According to SevenNet-0 (machine-learned potential), Cu1 Ge1 Ti1 [I4/mmm] has an atomic volume of 15.0 Å³/atom. According to PBEsol, beta-U2N3 has an atomic volume of 13.1 Å³/atom. In the lab, it shows a volume of 13.82 Å³/atom (diffraction). At the rigid-ion Morse (force field) level, Ge1 O4 Zr1 [P4/nbm] shows an atomic volume of 10.4 Å³/atom. Measurements on Ge1 O4 Zr1 (I41/a) find a volume of 10.41 Å³/atom (diffraction). At the r²SCAN level, As1 Au4 K2 P1 Se8 [P222] shows an atomic volume of 29.0 Å³/atom. At the r²SCAN level, Hf1 Mg1 Sc1 [P4/nmm] shows an atomic volume of 22.9 Å³/atom. At the SevenNet-l3i5+D3(BJ) (machine-learned potential) level, beta-Y2NCl3 [C2/m] shows an atomic volume of 22.2 Å³/atom. In the lab, Y2NCl3 (C2/m) shows a volume of 21.86 Å³/atom (diffraction). At the LDA level, ordered Sc0.25Ga0.5Al0.25N [Pm] shows an atomic volume of 11.6 Å³/atom. According to PBEsol, Fr3Cu3Sb2 [R-3m] has an atomic volume of 34.5 Å³/atom. At the r²SCAN level, In1 Pd2 Pt6 [Imm2] shows an atomic volume of 15.6 Å³/atom. According to PBEsol, Bi1 Cu1 Pd1 Se3 [P2_12_12_1] has an atomic volume of 21.9 Å³/atom. Experimentally, it has a volume of 22.66 Å³/atom (diffraction). According to PET-OMat-S (machine-learned potential), Br2 Cl2 Na2 Zn1 [Cmmm] has an atomic volume of 26.4 Å³/atom. According to HSE06, ordered Cs0.25Rb0.25K0.5NaSe [I4mm] has an atomic volume of 31.0 Å³/atom.